r2SCAN gives half-Heusler HfNiSn (F-43m, No. 216) a theoretical lowest direct bandgap of 1.390 eV. Experimentally, C (graphene, P63/mmc) has a work function of 4.6 eV (monolayer). LDA gives a sheet of C (R-3m) (3 layers) a work function φ of 4.70 eV. PBEsol predicts that SiGe2N4 (P21/m, No. 11) has an average volume per atom of 11.7 A^3/atom. PW91 gives a (110) film of TaC (about 10 Å thick, with Zr for the outermost Ta) a density of states N(E) averaged over approximately EF ± 0.2 eV of 0.334 states/eV per atom.